Computed values

At the r²SCAN level, TlNiF6 [R-3] shows a volume of 12.9 Å³ per atom.
At the r²SCAN level, V3Al [Cmmm] shows a volume of 13.7 Å³ per atom.
According to GGA-PBEsol, K2Ti2O5 (potassium titanium oxide) [C2/m] has a volume of 15.4 Å³ per atom.
According to GGA-PBEsol, Mg2AgInSe4 (magnesium silver indium selenide) [I-42m] (-1.5% biaxial strain in the (100) plane) has a volume of 26.4 Å³ per atom.
At the PET-MAD-S 1.6 (machine-learned potential) level, ordered AlP0.75Sb0.25 [R3m] (-1.2% uniaxial strain along [0001]) shows a volume of 22.4 Å³ per atom.
According to GFN1-xTB (tight binding), Al3BP4 [Pmm2] has a volume of 19.0 Å³ per atom.
According to r2SCAN-L, D022 VAl3 (+1% biaxial strain in the (110) plane) has a volume of 14.6 Å³ per atom.
According to SCAN, LaRu2Si2B [P4/mmm] has a volume of 15.4 Å³ per atom.
According to SG4, Ti2VSi2Ge [Cmmm] has a volume of 14.0 Å³ per atom.
At the HSE level, ordered InP0.5Sb0.5 [C2/m] shows a volume of 24.2 Å³ per atom.
According to HSE, the Nb-Ir compound NbIr [Cmmm] has a volume of 15.7 Å³ per atom. In experiments on NbIr (P4/mmm), the volume is 15.67 Å³/atom (diffraction).
At the HSE level, AgAcPH [P4/nmm] shows a volume of 18.9 Å³ per atom.